When TiNi8 in I4/mmm is calculated with r²SCAN, the atomic volume is 11 Å^3/atom.

We ran r²SCAN on Ni12Mg2Lu2As3 in R-3m and found that its atomic volume is 13 Å^3/atom.

We ran r2SCAN+U on Al2MnO5 in C2/c and found that its atomic volume is 9 Å^3/atom.

We ran r²SCAN on IrGd in Cmcm and found that its atomic volume is 22 Å^3/atom.

When VMn2Cl6 in P-31m is calculated with GGA-PBE, the atomic volume is 26 Å^3/atom.

When Mn2SbN3 in Cmc21 is calculated with r²SCAN, the atomic volume is 14 Å^3/atom.

We ran r2SCAN+rVV10 on RhCoI6 in R3 and found that its atomic volume is 32 Å^3/atom.

When Tm4Ba3O9 in R3 is calculated with r²SCAN, the atomic volume is 16 Å^3/atom. In experiments on it, the volume is 16.51 Å³/atom (diffraction).